Calculated properties

| formula | symmetry | case | functional | remark | result | lab value |
|---|---|---|---|---|---|---|
| Zn8Ti6V6N9 | #147 | (0001) surface plane | r²SCAN | - | work function 4.3 eV | - |
| HgZnTi5N4 | #156 | - | r²SCAN | - | volume 12 Å³/atom | - |
| Y3Cu4Si4 | #71 | - | r²SCAN | - | net moment 0.0 μB/atom | - |
| Zn3Sn2O7 | #36 | - | the study of doping limits (r2SCAN, against HSE06's band edges) | - | n-type doping limit below the conduction-band bottom -0.81 eV; p-type doping limit above the valence-band top 1.90 eV; lower doping limit -0.81 eV | - |
| MgWN2 | P-6m2 | - | r²SCAN | - | bulk modulus 274 GPa | - |
| G-phase MnAl12 | - | (310) surface plane | r²SCAN | - | adsorption energy of F by r2SCAN -1.92 eV | - |
| CaZrTeO6 | #149 | - | HSE06 | - | calculated band gap 4.6 eV | - |
| Mg5Sn3P6Te2 | #217 | (211) surface plane | r2SCAN+rVV10 | may be polar | surface energy 0.9 J/m2 | - |
| Y2PtGe6 | Cmce | - | r²SCAN | - | bulk modulus 100 GPa | - |
| Sr2As7I | #11 | point defect H_i | the study of a defect (r2SCAN, against HSE06's band edges) | - | defect's formation energy in mid-gap, under the growth that favours it 1.20 eV; formation energy of interstitial H⁺ at the valence-band top 0.46 eV | - |
| NiZrTe2 | #156 | - | r²SCAN | - | net moment 0.0 μB/atom | - |
| BaMgSb | #129 | (001) surface plane | r²SCAN | - | work function 2.8 eV | - |
| NdY2Ta3O12 | C2/c | - | r²SCAN | without LO-TO splitting | top optical phonon 820 cm-1 | - |
| C14 MgCo2 | #194 | (10-10) surface plane | r²SCAN | - | surface energy 1.6 J/m2 | - |
| Ba3Al2As4 | C2/c | - | HSE06 | - | calculated band gap 1.6 eV | - |
| LiAlTa2Nb2O12 | #35 | - | r²SCAN | - | volume 11 Å³/atom | - |
| CoNiSi2 | P21 | - | PBEsol | - | shear modulus 96 GPa; Young's modulus 253 GPa | - |
| CaBi2Se4 | #74 | - | r²SCAN | - | calculated least direct gap 1.51 eV | - |
| Sr11CaGdBi11Cu12S36 | Pm | - | r²SCAN | - | bulk modulus 52 GPa | - |
| CaCoSi2 | #166 | - | r²SCAN | - | volume 17 Å³/atom | - |
| Sc2GaTe | #194 | (21-30) surface plane | r²SCAN | - | surface energy 1.1 J/m2 | - |
| HgCdGeS4 | I-4 | (101) surface | HSE06, as a correction to r2SCAN+rVV10 | - | ionisation energy by HSE06 at the most stable face 7.08 eV; electron affinity by HSE06 4.38 eV | - |
| pyrochlore Gd2Mo2O7 | - | - | HSE06 | - | calculated least direct gap 1.15 eV | - |
| SrCa2O2(O2) | #129 | - | r²SCAN | - | volume 14 Å³/atom | - |
| Be6HgH12 | R-3 | - | r2SCAN+rVV10 | - | mean electron mass 0.61 m_e | - |
| NbAsO4 | #14 | - | HSE06 | - | calculated band gap 4.1 eV | - |
| MgAl6O10 | #8 | - | r²SCAN | - | shear modulus 112 GPa; Young's modulus 286 GPa | - |
| BaMgGeO4 | #173 | (10-10) surface plane | r²SCAN | - | surface energy 1.1 J/m2 | - |
| BaLa2AlO4N | #140 | - | HSE06 | - | calculated band gap 2.6 eV | - |
| Mg3GeN | #221 | (210) surface plane | r²SCAN | - | work function 3.9 eV | - |
| Ta3Nb2O11F2 | #38 | - | r2SCAN+D4 | - | density 6.60 g/cm³; energy above competing phases 76 meV/atom; states at Fermi level 0.19 per eV per atom | - |
| bismuth orthosilicate | #220 | - | DD-RSH-CAM with spin-orbit coupling | - | calculated band gap 6.0 eV | optical gap = 4.35 eV (single crystal, transmission cut-off wavelength) |